Experimentally, Fe4N (P-43m) has a volume of 10.89 Å³/atom (diffraction). Fe4N (space group P63/mmc) was studied in r2SCAN, where its average volume per atom equals 11.1 Å^3/atom.

Within r2SCAN, AlPt4Zr (space group I4/mmm) is found to have a ΔEf of -1.11 eV per atom.

Within r2SCAN+rVV10, Bi5Ta3 (space group P-3m1) is found to have a theoretical energy gap of 0.00 eV.

RhSCl (space group R-3m) was studied in r2SCAN, where its bulk modulus B0 equals 30 GPa.

Within r2SCAN, Nb2N3 (space group P-4m2) is found to have a modulus of elasticity in shear of 174 GPa and a modulus of elasticity in tension of 444 GPa.

Within PBEsol, NbHfO4 (space group I4_1md) is found to have a bulk modulus B0 of 227 GPa.

As measured, ScN (Fm-3m) has a formation enthalpy of -284.5 kJ/mol (single crystal, 298 K). Within r2SCAN, B1 scandium(III) nitride (spin polarisation off) is found to have a ΔEf of -2.18 eV per atom.

HfCuY2O6 (space group Pc) was studied in r2SCAN, where its ρ_calc equals 7.10 g/cc, its formation energy ΔEcp relative to the most competing phases equals 44 meV/atom and its cohesive energy per atom equals 6.76 eV per atom.

Within HSE06, ReSi18N30H11 (space group P1) is found to have a theoretical energy gap of 2.78 eV.

Sr5O3 (space group P2_1/m) was studied in r2SCAN, where its theoretical energy gap equals 0.00 eV.

Within r2SCAN, Ti2RuOs (space group Fm-3m) is found to have a ΔEf of -0.82 eV per atom.

Within r2SCAN, MoTa2N5 (space group C2) is found to have a ΔEf of -0.87 eV per atom.

Within r2SCAN, SmLaSiO5 (space group P2_1/c) is found to have a ΔEf of -3.61 eV per atom.

Within r2SCAN, MnYC (space group P4_2/nnm) is found to have a bulk modulus B0 of 106 GPa.

cubic cobalt diselenide (space group Pa-3) was studied in r2SCAN, where its modulus of elasticity in shear equals 56 GPa and its modulus of elasticity in tension equals 139 GPa.

Within r2SCAN+rVV10, AlCu3As2 (space group Amm2) is found to have a ΔEf of -0.17 eV per atom.

Within r2SCAN+rVV10, the (101) surface of K2CuTiO4 (space group P-4n2) (remark: may be polar) is found to have an E_surf of 0.49 J/m^2.

When TiO2 (Pbca) is measured, the band gap is 3.0 eV (brookite). OI-titanium(IV) oxide was studied in HSE06, where its theoretical energy gap equals 3.80 eV.

Ta2S5 (space group Pm) was studied in r2SCAN+rVV10, where its ΔEf equals -1.06 eV per atom.

Within r2SCAN+U, Mn3Li8Ge4O15 (space group Cm) (remark: the magnetic order is undecided) is found to have a maximum magnetic moment on an individual atom of 3.91 Bohr magnetons, a μ_0M_s of 0.17 T and an energy by which FM order is favored over the best competing order of -172 meV per magnetic atom.

WMnIr2 (space group Pmm2) was studied in r2SCAN, where its average volume per atom equals 14.4 Å^3/atom.

nickel monoxide (NiO) (space group Fm-3m) (start: r²SCAN) was studied in spin-polarised G0W0 from r2SCAN (with r2SCAN+U's spin-orbit coupling added), where its spin–orbit-corrected G₀W₀(r²SCAN) bandgap equals 3.65 eV, its CBM spin splitting (G0W0+SOC, r²SCAN starting point) equals 0.00 eV and its spin-orbit-corrected offset of the lowest empty d level above EC in single-shot GW starting from r2SCAN equals 0.24 eV.

Within r2SCAN+U, TiAl2BeO6 (space group Pnma) is found to have a theoretical lowest direct bandgap of 3.99 eV.

The (01-12) surface of Y2Fe3Ru (space group R-3m) was studied in PBEsol, where its E_surf equals 1.99 J/m^2.